hexagonal Ga2 Se1 Te1 (P63mc), +1.5% biaxial strain in the (0001) plane | PBE0@PBE (remark: doubtful: the step to a band edge, which was taken from another method's bands, may not hold here) | calculated smallest direct gap 0.865 eV [lab value: GaTe0.5Se0.5 (alloy, monoclinic, C2/m): band gap 1.8 eV (nanostructure, photoluminescence)]